Computed values

According to r²SCAN, wurtzite ZnTe (P63mc) (ε_[11-20] = -0.75%, uniaxial) has a volume of 28.5 Å^3/atom. In the lab, unstrained ZnTe (P63mc) shows a volume of 27.59 Å³/atom (diffraction).
According to GGA-PBEsol, Mg6ZnO7 (R-3m) has a mh* (harmonic average over directions) of 1.581 m₀, a polycrystalline shear modulus in the Voigt-Reuss-Hill approximation of 113.2 GPa, a VRH-averaged elastic modulus E of 276.2 GPa, an elastic stiffness c11 of 331.6 GPa and an elastic stiffness c12 of 86.43 GPa.
According to HSE06, BaSi2 (P6/mmm) (ε_[11-20] = +1%, uniaxial) has a DOS within ~0.2 eV of EF of 0.505 states/eV per atom, a mean Fermi velocity ⟨vF⟩ of 6.785 10⁵ m/s, a strain-induced change in total energy of -0.608 meV atom⁻¹ and a uniaxial stress (tension positive) of -0.165 GPa.
At the WC level, Fe2O3 (R-3c) shows a net magnetization of 0.40 μB per atom. As measured, Fe2O3 (R-3c) has a saturation moment per atom of 0.002 μB (α (hematite), in a saturating field, along perpendicular to [111], weak ferromagnetic moment of canted antiferromagnet).
According to rMS-RPBEl, TiLi (P4/nmm) (remark: doubtful) has a DOS within ~0.2 eV of EF of 0.857 states/eV per atom and a mean Fermi velocity ⟨vF⟩ of 2.593 10⁵ m/s.
According to HSE12s, BaRhSiO6 (P312) (remark: without LO-TO splitting) has a highest optical phonon frequency at Γ of 764 cm^-1.
According to optB86b-vdW, GaAl4AsSb4 (R3m) (remark: doubtful: it includes the strain energy of another functional's geometry) has a formation enthalpy of -0.17 eV atom⁻¹.
At the HSE06 level, MgZn2Te3 (P3m1) shows a volume of 30.5 Å^3/atom.
According to CHGNet 0.3.0 (machine-learned potential), Sc3NiCu2 (Cmmm) (at 6 GPa) has a volume of 15.8 Å^3/atom.
At the GGA-PBEsol level, gamma′-TiNi3 shows a volume of 11.3 Å^3/atom. In the lab, TiNi3 (P63/mmc) shows a volume of 11.67 Å³/atom (diffraction).
According to AM05, AgAuSn (I4mm) (remark: without LO-TO splitting) has a highest optical phonon frequency at Γ of 161 cm^-1.
At the HSE06 level, Pb7S2Se3Te2 (R3m) shows a calculated band gap Eg of 1.15 eV.
According to HSE06, SrCd3O4 (Pm-3m) (fixed SrCa3O4 cell) has a ⟨dNN⟩ of 2.451 angstrom and an average Cd-site bond length (6 nearest neighbors) of 2.451 angstrom.
According to HSE06, Ba4Se3Te (I4/mmm) (ε_[110] = +1%, uniaxial) has a calculated band gap Eg of 2.63 eV.
According to r²SCAN, Be2Zn2Te3S (Cm) has a mean clamped-ion dielectric constant of 7.026 and a directionally averaged long-wavelength refractive index of 2.651.
According to HSE06, Na3AlAs2 (Ibam) has a calculated band gap Eg of 1.65 eV.